Calculated properties

formula; space group; method; remark; result; observed
orthorhombic Ir5Tl; Cmmm; hybrid DFT (HSE06); -; volume 15.2 Å³ per atom; -
tetragonal CsNaS; P4_2/mmc; DFT (r2SCAN); -; energy of formation -1.02 eV per atom; -
tetragonal Hf5Pt3; P-4m2; DFT-PBEsol; without LO-TO splitting; top optical phonon 232 cm⁻¹; -
L10 NbIr; -; SevenNet-l3i5 (machine-learned potential); -; volume 16.2 Å³ per atom; volume 15.65 Å³/atom (diffraction)